| Formula | Symmetry | Method | Volume per atom [Å³/atom] | experimental value |
|---|---|---|---|---|
| Pt2B | P-3m1 | r²SCAN | 13.2 | - |
| tetragonal CsNb<sub>4</sub>S<sub>4</sub>Ta<sub>10</sub>W<sub>12</sub> | P4/mmm | r²SCAN | 18.4 | - |
| tetragonal InN<sub>5</sub>Sc<sub>5</sub> | P4/mmm | GGA-PBEsol | 12.6 | - |
| tetragonal Ni<sub>2</sub>ZnZr<sub>3</sub> | P4/mmm | r²SCAN | 17.0 | - |
| cubic C<sub>3</sub>Lu<sub>4</sub> | I-43d | r2SCAN+rVV10 | 15.4 | - |
| Na6SbP | I41/amd | r2SCAN+rVV10 | 23.0 | - |
| RbAlTiO4 | I-4 | r2SCAN+rVV10 | 18.1 | - |
| hexagonal AsCa | P-62m | r²SCAN | 26.4 | volume = 26.39 Å³/atom (diffraction) |
| tetragonal Nb<sub>3</sub>Pd<sub>2</sub>Te | I4/mmm | r²SCAN | 20.2 | - |
| tetragonal AcRu<sub>3</sub>Ta<sub>2</sub> | P4/mmm | r²SCAN | 18.5 | - |
| orthorhombic CuO<sub>24</sub>Ti<sub>11</sub> | Immm | r2SCAN+U | 10.4 | - |
| Ni5CdB4 | C2/m | r²SCAN | 9.2 | - |
| MgBe4Al2Ge2N8 | P2/c | r²SCAN | 9.4 | - |
| tetragonal Cl<sub>2</sub>O<sub>3</sub>Si<sub>2</sub> | I-42d | r2SCAN+rVV10 | 20.5 | Cl2O3Si2 (R-3): volume = 20.34 Å³/atom (291 K, diffraction) |
| orthorhombic Cu<sub>3</sub>S<sub>2</sub>Se<sub>2</sub>Ta | Cmm2 | r²SCAN | 21.7 | - |
| monoclinic AlAsBeCs<sub>2</sub>O<sub>8</sub>Ti | P2<sub>1</sub> | r²SCAN | 16.7 | - |
| trigonal AgC<sub>3</sub>S<sub>6</sub>Zr<sub>6</sub> | P-31m | r²SCAN | 18.7 | - |
| orthorhombic AlO<sub>5</sub>SiV | Pnma | HSE | 11.2 | - |
| As2S7 | Imm2 | r2SCAN+rVV10 | 25.8 | - |
| rhombohedral Cr<sub>2</sub>NiTe<sub>3</sub> | R-3c | r²SCAN | 21.9 | - |
| cubic AgSn<sub>3</sub>Te<sub>4</sub> | Pm-3m | r²SCAN | 30.1 | - |
| tetragonal As<sub>2</sub>MgNi<sub>2</sub> | I4/mmm | r²SCAN | 15.4 | - |
| rhombohedral Mo<sub>3</sub>O<sub>12</sub>Rh<sub>2</sub> | R-3 | r2SCAN+U | 16.8 | - |
| orthorhombic Ru<sub>2</sub>Si<sub>2</sub>Th | Fddd | r²SCAN | 18.3 | - |